Crystal; Symmetry; Case; measured; Theory; Bulk modulus K [GPa]
Pt2Ga3; P-3m1, No. 164; -; -; DFT-PBEsol; 153
B2 MgAg; Pm-3m, No. 221; -; bulk modulus = 66.2 GPa (single crystal, 250 K, adiabatic); DFT (LDA); 82
Ti3InN4; Pm-3m, No. 221; -; -; GFN1-xTB (tight binding); 235
TaVGe; P3m1, No. 156; -; -; PET-MAD-S 1.6 (machine-learned potential); 166
ScInAl2N4; R3m, No. 160; -; -; DFT-PBEsol; 223
K4I3F; Pm-3m, No. 221; -; -; DFT-PBEsol; 13
NbW3; Fm-3m, No. 225; -; -; PET-OMAD-S (machine-learned potential); 258
ZrPtSi; F-43m; -; -; DFT (LDA); 176
rocksalt RbBr; -; under an applied pressure of 3 GPa; RbBr (NaCl structure, Fm-3m) at ambient pressure: bulk modulus = 13 GPa (298 K, adiabatic); DFT-PBE; 26
Pb; Fm-3m, No. 225; -; bulk modulus = 43 GPa (fcc); DFT-PBE; 40
AlGa2P2As; I-4m2, No. 119; -; -; DFT-PBEsol; 80
rocksalt BN; -; -; BN (zinc blende, F-43m): bulk modulus = 400 GPa (Brillouin scattering); DFT-PBEsol; 401
WTaNb2C4; P4/mmm, No. 123; -; -; DFT-PBEsol; 344
2H-SnS2; P-3m1; -2% biaxial strain in the (0001) plane; unstrained SnS2 (P-3m1): bulk modulus = 27.9 GPa; PBE+D3(BJ); 40
rutile GeO2; P4_2/mnm, No. 136; -; bulk modulus = 258 GPa (rutile, K' assumed 7); DFT-PBEsol; 229
Li2AuGe; F-43m, No. 216; -; -; DFT-PBEsol; 72